Computed values

PBEsol gives LaTiO₃ (#156) a ρ of 6.054 g cm⁻³, a mean nearest-neighbour (NN) spacing of 2.148 Å, an a of 3.629 Å, a unit-cell parameter c of 5.645 Å and a mean bond length between the Ti site and its 4 nearest neighbours of 2.061 Å.
PBE+D3(BJ) gives ScVAs₂I₂ (#8) a ρ of 5.071 g cm⁻³, a mean nearest-neighbour (NN) spacing of 2.609 Å, an a of 14.08 Å, a b lattice parameter of 3.763 Å, a unit-cell parameter c of 6.570 Å and a conventional unit cell angle β of 110.0 deg.
PBEsol predicts that orthorhombic PtSi (Pnma) has a ρ of 12.44 g cm⁻³, a mean nearest-neighbour (NN) spacing of 2.422 Å, an a of 5.585 Å, a b lattice parameter of 3.608 Å, a unit-cell parameter c of 5.913 Å and a mean bond length between the Pt site and its 10 nearest neighbours of 2.666 Å. When PtSi (Pnma) is measured, the density is 12.394 g/cm³ (MnP type, X-ray density) and a = 5.577, b = 3.587, c = 5.916 Å (diffraction, on the paper's own axes).
PBEsol predicts that rocksalt VH (#225) has a ρ of 5.809 g cm⁻³, a mean nearest-neighbour (NN) spacing of 1.951 Å, an a of 3.902 Å and a mean bond length between the V site and its 6 nearest neighbours of 1.951 Å. Experiment gives VH (phase not stated) a density of 5.4 g/cm³.
PBEsol gives Cu₂P₂S₇ (#12) a ρ of 3.138 g cm⁻³, a mean nearest-neighbour (NN) spacing of 2.094 Å, an a of 8.964 Å, a b lattice parameter of 9.520 Å, a unit-cell parameter c of 5.731 Å and a conventional unit cell angle β of 116.5 deg.
PBEsol gives ZrSiO₄ (#166) a ρ of 5.417 g cm⁻³, a mean nearest-neighbour (NN) spacing of 1.952 Å, an a of 3.537 Å, a unit-cell parameter c of 15.56 Å and a mean bond length between the Si site and its 8 nearest neighbours of 2.020 Å. As measured, ZrSiO4 (phase not stated) has a density of 4.56 g/cm³.
PBE predicts that Zn3S2Te (P3m1) has a ρ of 4.642 g cm⁻³, a mean nearest-neighbour (NN) spacing of 2.401 Å, an a of 4.027 Å, a unit-cell parameter c of 9.878 Å and a mean bond length between the Zn site and its 4 nearest neighbours of 2.472 Å.
rVV10 predicts that GeScInS₄ (#160) has a ρ of 3.774 g cm⁻³, a mean nearest-neighbour (NN) spacing of 2.551 Å, an a of 3.781 Å, a unit-cell parameter c of 38.45 Å and a mean bond length between the In site and its 3 nearest neighbours of 2.520 Å.
PBEsol gives ZnMg (#123) a ρ of 4.318 g cm⁻³, a mean nearest-neighbour (NN) spacing of 2.821 Å, an a of 3.195 Å, a unit-cell parameter c of 3.379 Å and a mean bond length between the Zn site and its 14 nearest neighbours of 3.008 Å.
PBE predicts that KB₂C₆ (#38) has a ρ of 1.744 g cm⁻³, a mean nearest-neighbour (NN) spacing of 1.637 Å, a b lattice parameter of 5.112 Å and a unit-cell parameter c of 9.044 Å.
PBEsol gives RbInBr4 (P21/c) a ρ of 4.208 g cm⁻³, a mean nearest-neighbour (NN) spacing of 2.755 Å, an a of 7.994 Å, a b lattice parameter of 7.215 Å, a unit-cell parameter c of 7.139 Å and a conventional unit cell angle β of 94.77 deg.
PBEsol predicts that SrPbBiTaO₆ (#8) has a ρ of 7.838 g cm⁻³ and a mean nearest-neighbour (NN) spacing of 2.085 Å.
PBE predicts that FeZn₅O₆ (#8) has a ρ of 5.338 g cm⁻³, a mean nearest-neighbour (NN) spacing of 1.992 Å, an a of 12.04 Å, a b lattice parameter of 3.279 Å, a unit-cell parameter c of 7.825 Å and a conventional unit cell angle β of 105.3 deg.
r2SCAN gives AlGa2Sb3 (P3m1) (remark: doubtful: two programs disagree under PBEsol) a ρ of 5.055 g cm⁻³.
r2SCAN predicts that Ga₆P₅As (#21) has a ρ of 4.351 g cm⁻³, a mean nearest-neighbour (NN) spacing of 2.367 Å, an a of 5.484 Å, a b lattice parameter of 16.44 Å, a unit-cell parameter c of 5.485 Å and a mean bond length between the Ga site and its 4 nearest neighbours of 2.375 Å.
r2SCAN predicts that TaNb2P3 (Cm) has a ρ of 7.990 g cm⁻³, a mean nearest-neighbour (NN) spacing of 2.537 Å, an a of 8.796 Å, a b lattice parameter of 3.327 Å, a unit-cell parameter c of 6.652 Å and a conventional unit cell angle β of 101.0 deg.
PBE predicts that fluorite-type GeO₂ (remark: doubtful) has a ρ of 6.207 g cm⁻³. Experiment gives GeO2 (phase not stated) a density of 4.228 g/cm³ (given as specific gravity).
r2SCAN+rVV10 predicts that InBN2 (P-6m2) has a ρ of 4.245 g cm⁻³, a mean nearest-neighbour (NN) spacing of 1.865 Å, an a of 3.229 Å, a unit-cell parameter c of 6.654 Å and a mean bond length between the In site and its 3 nearest neighbours of 1.865 Å.
PBEsol predicts that Ti3W2Al11 (P4mm) has a ρ of 5.520 g cm⁻³, a mean nearest-neighbour (NN) spacing of 2.717 Å, an a of 3.842 Å, a unit-cell parameter c of 16.47 Å and a mean bond length between the W site and its 12 nearest neighbours of 2.785 Å.
PBEsol predicts that Hg₂Zn₂S₃Se (#156) has a ρ of 6.376 g cm⁻³, a mean nearest-neighbour (NN) spacing of 2.412 Å, an a of 3.991 Å, a unit-cell parameter c of 13.35 Å and a mean bond length between the Hg site and its 4 nearest neighbours of 2.563 Å.
PBE gives Nb2Se8I (I422) a ρ of 5.033 g cm⁻³, a mean nearest-neighbour (NN) spacing of 2.537 Å, an a of 9.796 Å, a unit-cell parameter c of 12.99 Å and a mean bond length between the Nb site and its 8 nearest neighbours of 2.676 Å. In experiments on it, a = 9.515, c = 12.8 Å ((TaSe4)2I type, single crystal, X-ray diffraction).
PBE+D3(BJ) predicts that HfSSe (P3m1) has a ρ of 6.903 g cm⁻³, a mean nearest-neighbour (NN) spacing of 2.602 Å, an a of 3.661 Å, a unit-cell parameter c of 12.00 Å and a mean bond length between the Hf site and its 6 nearest neighbours of 2.602 Å.
PBE gives BaZnOSe (#6) a ρ of 5.336 g cm⁻³, a mean nearest-neighbour (NN) spacing of 2.270 Å, an a of 7.222 Å, a b lattice parameter of 3.843 Å, a unit-cell parameter c of 13.37 Å and a conventional unit cell angle β of 92.91 deg.
PBEsol predicts that Cu₃O₄ (#227) has a ρ of 6.139 g cm⁻³, a mean nearest-neighbour (NN) spacing of 1.927 Å, an a of 8.198 Å and an average distance from the Cu site to its first coordination shell of 1.959 Å.
rVV10 predicts that Zr₂SnMoSe₈ (#10) has a ρ of 5.510 g cm⁻³, a mean nearest-neighbour (NN) spacing of 2.661 Å, an a of 6.757 Å, a b lattice parameter of 3.746 Å, a unit-cell parameter c of 12.46 Å and a conventional unit cell angle β of 100.6 deg.
PBEsol predicts that CdAuAlO₄ (#160) has a ρ of 7.679 g cm⁻³, a mean nearest-neighbour (NN) spacing of 2.005 Å, an a of 3.376 Å, a unit-cell parameter c of 26.31 Å and a mean bond length between the Cd site and its 4 nearest neighbours of 2.168 Å.
PBEsol predicts that PbSO₄ (#31) has a ρ of 5.629 g cm⁻³, a mean nearest-neighbour (NN) spacing of 1.650 Å, an a of 7.331 Å, a b lattice parameter of 4.916 Å, a unit-cell parameter c of 4.964 Å and a mean bond length between the Pb site and its 6 nearest neighbours of 2.621 Å. Experiment gives PbSO4 (anglesite, Pnma) a density of 6.3 g/cm³ (approximate value).
PBEsol gives Pb₂SnTiO₆ (#99) a ρ of 8.627 g cm⁻³, a mean nearest-neighbour (NN) spacing of 2.079 Å, an a of 3.993 Å, a unit-cell parameter c of 8.175 Å and a mean bond length between the Sn site and its 5 nearest neighbours of 2.023 Å.
PBE predicts that K₂AuAlI₆ (#123) has a ρ of 4.476 g cm⁻³, a mean nearest-neighbour (NN) spacing of 3.035 Å, an a of 5.755 Å, a unit-cell parameter c of 11.91 Å and a mean bond length between the Al site and its 6 nearest neighbours of 2.819 Å.
r2SCAN predicts that CoPt₂NiAl₄ (#6) has a ρ of 9.691 g cm⁻³, a mean nearest-neighbour (NN) spacing of 2.446 Å, an a of 5.151 Å, a b lattice parameter of 3.931 Å, a unit-cell parameter c of 5.508 Å and a conventional unit cell angle β of 108.9 deg.
r2SCAN predicts that Rb₅AgTe₃ (#189) has a ρ of 3.442 g cm⁻³, a mean nearest-neighbour (NN) spacing of 3.252 Å, an a of 9.816 Å, a unit-cell parameter c of 5.308 Å and an average distance from the Rb site to its first coordination shell of 3.685 Å.
PBE predicts that ZrNb5N6 (Cmmm) has a ρ of 8.090 g cm⁻³, a mean nearest-neighbour (NN) spacing of 2.193 Å, an a of 4.419 Å, a b lattice parameter of 13.35 Å, a unit-cell parameter c of 4.452 Å and a mean bond length between the Zr site and its 6 nearest neighbours of 2.214 Å.